Calculated properties

1. Mg2PN3 (space group No. 36), +0.5% axial strain in the [001] direction: BLYP volume 11.3 Å³ per atom; vs experiment: unstrained Mg2PN3 (Cmc21): volume 10.87 Å³/atom (diffraction)
2. FrRb2Br3 (space group No. 164): r2SCAN meta-GGA static dielectric constant 5.1
3. KAgTiF6 (space group No. 149): r2SCAN meta-GGA density 3.312 g/cm³, mean distance to the nearest neighbour 2.030 Å, lattice constant a 5.915 Å, mean distance from the Ti site to its 6 nearest neighbours 1.877 Å
4. Y2CuZnSb2O2 (space group No. 115): DFT (PBEsol) formation energy -1.73 eV per atom